formula, space group, case, functional, remark, result, observed
PbNbS₂, P6₃/mmc, -, isotropic Eliashberg theory in PBEsol, -, T_c (isotropic Migdal–Eliashberg) 0.0 K, -
BaCdBiAs, I4/mmm, -, "r2SCAN+rVV10, for the best-conducting or the mean polarisation", above a zero of ε1 at 1.76 eV that is too damped to count, lowest plasmon excitation energy (polarization-averaged or polarized along the best-conducting direction) 11.83 eV, -
Sr₂AlSbO₆, P4/mmm, -, "a calculation of effective masses (r2SCAN on HSE06's structure, without spin-orbit coupling)", or more, m_h* along the heaviest direction 50 m_e, -
rocksalt HfN, -, compare: structure, LDA, -, volume V calculated within the local density approximation (LDA) 11.15 Å³ per atom; LDA formation energy -2.106 eV/atom, "volume = 11.53 Å³/atom (diffraction), formation enthalpy = -88.2 kcal/mol (B1, 298 K)"
CsF₃, R3̄m, -, r2SCAN, -, r2SCAN high-frequency relative permittivity 2.67, -
K₃Na₂Hg₃, P6₃/mcm, -, "r2SCAN, from the optical spectrum", -, intraband plasma energy ħω_p 2.94 eV, -
LaZnPO, R-3m, -, a fit to the RPA's screening (on r2SCAN's bands), -, inverse screening length 1.32 Å⁻¹, -
K₂AgBiCl₆, R3, -, r2SCAN+rVV10, -, ε(0) 9.9, -